When Ca2Ge (P63mc) is measured, the volume is 31.39 Å³/atom (diffraction). dicalcium germanide (P-62m) was studied in DFT-r2SCAN, where its mean atomic volume equals 28.0 Å³ per atom.
Al2Ga2C (R-3m) was studied in DFT-r2SCAN, where its mean atomic volume equals 13.9 Å³ per atom.
Within DFT-r2SCAN, Ti4Ta2O13 (C2/m) is found to have a mean atomic volume of 12.7 Å³ per atom.
MoScBaKO6 (F-43m) was studied in HSEsol, where its mean atomic volume equals 12.8 Å³ per atom.
Au3Pd12IrSb16 (P-3m1) was studied in DFT-r2SCAN, where its mean atomic volume equals 21.1 Å³ per atom.
Fe4Mn6Ge5Si (Amm2) was studied in DFT-r2SCAN, where its mean atomic volume equals 13.4 Å³ per atom.
InMgI3 (R-3) was studied in HSE06+D3, where its mean atomic volume equals 37.1 Å³ per atom.
ordered PtGa0.5Al0.5 (P2_1) was studied in r²SCAN+rVV10, where its mean atomic volume equals 14.6 Å³ per atom.
Within DFT-r2SCAN, Cu2CsPS4 (Pmn2_1) is found to have a mean atomic volume of 25.0 Å³ per atom.
Na3Al14Ge2 (I4/mmm) was studied in r²SCAN+rVV10, where its mean atomic volume equals 18.5 Å³ per atom.
VMgCuO4 (Cmcm) was studied in r²SCAN+U, where its mean atomic volume equals 11.0 Å³ per atom.
RhAg16B15O32 (P1) was studied in r²SCANh, where its mean atomic volume equals 14.3 Å³ per atom.